Computed values

MgLaNi2Ga2 in No. 164 was studied in vdW-DF3-opt2, where its average volume per atom equals 17.7 A^3/atom. Na3TaSe4 in No. 121 was studied in HSE06, where its average electron effective mass equals 0.97 m_0. Within optB88-vdW, Cu4Ge in No. 125 is found to have a calculated E_gap of 0.00 eV. Within SevenNet-0 (machine-learned potential), YCuPb in No. 194 is found to have an E_f of -0.37 eV atom⁻¹. Within r2SCAN, YSc3In2N6 in No. 38 (-3.6% biaxial strain in the (001) plane) (remark: doubtful) is found to have an average electron effective mass of 0.36 m_0. Within mBEEF, PdAuSb2 in P-3m1 (at 1 GPa) is found to have a calculated E_gap of 0.00 eV. LaAu in No. 221 was studied in optB88-vdW, where its calculated E_gap equals 0.00 eV. Yb4SiSe3 in P2/c was studied in r2SCAN, where its theoretical density equals 8.022 g cm⁻³, its average nearest-neighbor distance ⟨d_NN⟩ equals 2.888 Å, its unit-cell edge length a equals 7.241 Å, its unit-cell parameter b equals 8.246 Å, its c-axis lattice parameter equals 7.031 Å and its ∠(a, c) of the conventional cell equals 109.3 degrees. An atomically thin sheet of vanadium(III) oxide chloride was studied in r2SCAN, where its E_vac − E_CBM equals 5.55 eV. Within mTASK, Ga5Al3Se7S in No. 156 (at 2 GPa) is found to have a m_h* (harmonic average over directions) of 1.046 m_0. CH3N3O2S in P-1 (at 1 GPa) was studied in rVV10, where its average volume per atom equals 10.6 A^3/atom. In the lab, CH3N3O2S (P-1) at ambient pressure shows a volume of 11.45 Å³/atom (120 K, diffraction). Cu2MnGeS4 in No. 121 was studied in SCAN, where its maximum spin magnetic moment on a single atom equals 4.318 Bohr magnetons. When Cu2MnGeS4 (Pmn21) is measured, the ordered moment is 4.3 μB (for Mn, neutron diffraction). Within PBEsol, LaCdGa in No. 194 (remark: without LO-TO splitting) is found to have a highest-frequency Γ mode without LO–TO splitting of 179 cm⁻¹. Within PET-OMat-S (machine-learned potential), ordered SnAs0.75P0.25 in No. 221 is found to have an E_f of -0.03 eV atom⁻¹. Within TM, BaSrInVO6 in No. 216 is found to have an average volume per atom of 13.1 A^3/atom. ordered Cs1.5Na1.5Sb in No. 156 was studied in SG4 (remark: doubtful: the gap is so narrow that the bands may be inverted), where its average electron effective mass equals 0.12 m_0.